DFT results

- NaHF2 [R-3m], at 4 GPa: GGA-PBEsol unit-cell parameter a 3.295 angstrom, unit-cell edge length c 13.75 angstrom, mass density 2.389 g cm⁻³, ⟨d_NN⟩ 1.408 angstrom, minimum first-shell coordination distance d_min of Na 2.226 angstrom, longest Na bond length in the first coordination shell 2.226 angstrom [experimental value: NaHF2 (R-3m) at ambient pressure: a = 3.468, c = 13.76 Å (298 K, X-ray powder diffraction with a tungsten internal standard), density 2.14 g/cm³]